Simulation summary

indium gallium aluminum arsenide InGaAlAs3 in Cc
functional: MACE-MPA-0 (machine-learned potential)
polycrystalline shear modulus in the Voigt-Reuss-Hill approximation: 26.69 GPa
aggregate Young's modulus Y (VRH): 70.04 GPa
νH: 0.312
Vickers hardness predicted by an empirical model: 4.029 GPa
longitudinal sound velocity vl (polycrystalline): 4.539 km s⁻¹
aggregate shear-wave velocity VS: 2.371 km s⁻¹

calcium iron silicide CaFe2Si2 in I4/mmm
functional: PBEsol+SOC
net magnetic moment μ: 0.56 μB/atom

In2AlGaNAs3 in Cm
functional: SevenNet-0+D3(BJ) (machine-learned potential)
remark: without LO-TO splitting
highest Γ-point phonon frequency: 553 1/cm

SrCa2LaNi in P4/mmm, -1.5% biaxial strain in the (100) plane
functional: SevenNet-l3i5 (machine-learned potential)
remark: without LO-TO splitting
highest Γ-point phonon frequency: 202 1/cm

indium gallium aluminum phosphide InGa4Al2P7 in R3m
functional: PET-OMat-S (machine-learned potential)
polycrystalline shear modulus in the Voigt-Reuss-Hill approximation: 44.98 GPa
aggregate Young's modulus Y (VRH): 112.3 GPa
C11: 140.9 GPa
C12: 43.96 GPa
C13: 35.93 GPa
C33: 155.8 GPa

barium strontium niobium oxide Ba3SrNb2O9 in P-3m1
functional: MACE-MPA-0 (machine-learned potential)
cell volume per atom: 16.4 Å^3/atom
measured: Ba3SrNb2O9 (P63/mmc): volume = 16.33 Å³/atom (diffraction)

Al2SiS in I-42d
functional: DFT-PBEsol
conduction-band effective mass: 0.33 mₑ

Mn-Co-Pt compound Mn9Co2Pt in P-3m1
functional: RPA@PBEsol
remark: doubtful: it includes the strain energy of another functional's geometry
Mn3Co–Mn3Pt mixing energy (Pm-3m endmembers as reference): 4.154 meV per atom

HfNiRhIn in F-43m, on the lattice of HfRuRhIn
functional: DFT (LDA)
electronic density of states near the Fermi level (within about 0.2 eV): 0.694 states/eV per atom
average vF: 4.147 10⁵ m/s
maximum atom-resolved spin moment: 0.000 Bohr magnetons

tantalum niobium molybdenum carbide Ta2NbMoC3 in R3m
functional: DFT-HSE06
formation enthalpy: -0.49 eV atom⁻¹

CdHgZn4S4Se2 in Cm
functional: DFT-HSE06
crystallographic density Dx: 5.244 g cm⁻³
mean NN distance: 2.403 Å
cell parameter a: 6.931 Å
b: 12.08 Å
c: 6.931 Å
conventional unit-cell parameter β: 110.0 degrees

titanium fluoride TiF in R-3m, +1% (0001) biaxial strain
functional: r²SCAN+D3(BJ)
remark: without LO-TO splitting
highest Γ-point phonon frequency: 533 1/cm